DFT-PBEsol gives Ba₂HfSe₄ (space group I4/mmm, No. 139) ((001) biaxial strain, ε = +1.5%) (remark: without LO-TO splitting) a highest zone-center phonon frequency of 221 cm-1.
DFT-PBEsol gives Sr₂YBiO₆ (space group C2/m, No. 12) (remark: without LO-TO splitting) a highest zone-center phonon frequency of 667 cm-1.
DFT-r2SCAN predicts that Sr4NiPtCu2P4 (space group Imm2) (+2% biaxial strain in the (001) plane, other dimensions held) (remark: without LO-TO splitting) has a highest zone-center phonon frequency of 309 cm-1.
PET-OMAD-S (machine-learned potential) predicts that Cd₂Hg₃S₃Se₂ (space group Imm2, No. 44) (remark: without LO-TO splitting) has a highest zone-center phonon frequency of 261 cm-1.
DFT-PBEsol predicts that WHfMoO₆ (space group P312, No. 149) (remark: without LO-TO splitting) has a highest zone-center phonon frequency of 697 cm-1.
DFT-HSE06 predicts that Rh₂NiCu₄ (space group I4/mmm, No. 139) (remark: doubtful: the cell isn't fully relaxed; without LO-TO splitting) has a highest zone-center phonon frequency of 290 cm-1.
DFT-PBEsol gives ordered Si₀.₅Ge₀.₅ (space group P3m1, No. 156) (at p = 6 GPa) (remark: without LO-TO splitting) a highest zone-center phonon frequency of 433 cm-1. In the lab, Si0.5Ge0.5 (diamond-type random alloy, Fd-3m) shows a highest zone-centre phonon of 490 cm⁻¹ (film, 300 K, Raman scattering).
DFT-HSE06 predicts that Ge4RuP4 (space group P1) (+3% biaxial strain in the (001) plane) (remark: without LO-TO splitting) has a highest zone-center phonon frequency of 411 cm-1.
r²SCAN+D3(BJ) gives SrO2 (space group Cmcm) (remark: without LO-TO splitting) a highest zone-center phonon frequency of 889 cm-1. In the lab, SrO2 (I4/mmm) shows a highest zone-centre phonon of 865 cm⁻¹ (powder, Raman).
DFT-PBEsol predicts that tungsten mononitride (WN) (space group Pnma, No. 62) (remark: without LO-TO splitting) has a highest zone-center phonon frequency of 645 cm-1.
DFT-r2SCAN predicts that Zn₂ScNO₂ (space group Cmc2₁, No. 36) (remark: without LO-TO splitting) has a highest zone-center phonon frequency of 610 cm-1.
DFT-r2SCAN predicts that Fe₂CoGe (space group P4/mmm, No. 123) (remark: without LO-TO splitting) has a highest zone-center phonon frequency of 279 cm-1.
DFT-PBEsol predicts that ordered In₀.₇₅Al₀.₂₅As (space group Pmm2, No. 25) (remark: without LO-TO splitting) has a highest zone-center phonon frequency of 339 cm-1.
vdW-DF3-opt1 predicts that dimagnesium carbide (Mg₂C) (space group Fm3̄m, No. 225) ((001) biaxial strain, ε = +3%) (remark: without LO-TO splitting) has a highest zone-center phonon frequency of 379 cm-1.
DFT-HSE06 predicts that Sc2ZnAl3 (space group R-3m) (remark: without LO-TO splitting) has a highest zone-center phonon frequency of 439 cm-1.
BEEF-vdW predicts that NaKZnS2 (space group P3m1) (remark: without LO-TO splitting) has a highest zone-center phonon frequency of 304 cm-1.
DFT-PBEsol gives Sc3Y2GaN6 (space group P-6m2) (remark: without LO-TO splitting) a highest zone-center phonon frequency of 757 cm-1.
DFT-PBEsol gives stannite Cu₂CdGeTe₄ (at p = 2 GPa) (remark: without LO-TO splitting) a highest zone-center phonon frequency of 232 cm-1.
r²SCAN+D3(BJ) gives tetragonal SiS2 (space group I-42d) (remark: without LO-TO splitting) a highest zone-center phonon frequency of 553 cm-1. In the lab, SiS2 (bulk chain structure of edge-sharing tetrahedra, Ibam) shows a highest zone-centre phonon of 630 cm⁻¹ (Raman).
DFT-r2SCAN predicts that molybdenum diarsenide (MoAs₂) (space group Cmc2₁, No. 36) (remark: without LO-TO splitting) has a highest zone-center phonon frequency of 305 cm-1.
DFT-r2SCAN gives rhombohedral ScCuO₂ (-3.6% uniaxial strain parallel to [0001]) (remark: without LO-TO splitting) a highest zone-center phonon frequency of 748 cm-1.
DFT-HSE06 gives YNbS₄ (space group P2/c, No. 13) (remark: without LO-TO splitting) a highest zone-center phonon frequency of 440 cm-1.
PET-OMat-S (machine-learned potential) predicts that RuIrNiAl₃ (space group P3m1, No. 156) (remark: without LO-TO splitting) has a highest zone-center phonon frequency of 338 cm-1.
DFT-r2SCAN predicts that RbC (space group Immm, No. 71) (remark: without LO-TO splitting) has a highest zone-center phonon frequency of 1870 cm-1.
DFT-r2SCAN predicts that Sr3PBr3 (space group Pm-3m) (remark: without LO-TO splitting) has a highest zone-center phonon frequency of 195 cm-1.
GFN1-xTB (tight binding) gives ordered Sn₀.₂₅Si₀.₇₅ (space group Cm, No. 8) (remark: without LO-TO splitting) a highest zone-center phonon frequency of 477 cm-1.
DFT-PBEsol predicts that isokite (CaMgPO₄F) (sheared by +3.38% between the [100] and [010] axes) (remark: without LO-TO splitting) has a highest zone-center phonon frequency of 1042 cm-1.
DFT-PBEsol predicts that TiSi₃C₄ (space group Pmm2, No. 25) ((001) biaxial strain, ε = +1%) (remark: without LO-TO splitting) has a highest zone-center phonon frequency of 821 cm-1.
DFT-HSE06 predicts that ordered Ti₀.₅Hf₀.₅B (space group Amm2, No. 38) (remark: without LO-TO splitting) has a highest zone-center phonon frequency of 712 cm-1.
BLYP+D3(BJ) gives Cs2Na2HgSb2 (space group R-3m) (remark: without LO-TO splitting) a highest zone-center phonon frequency of 192 cm-1.
PET-MAD-S 1.6 (machine-learned potential) predicts that BaSrZn (space group F4̄3m, No. 216) (remark: without LO-TO splitting) has a highest zone-center phonon frequency of 94 cm-1.
HISS predicts that Ti₃Ni (space group Pm3̄n, No. 223) (remark: without LO-TO splitting) has a highest zone-center phonon frequency of 273 cm-1.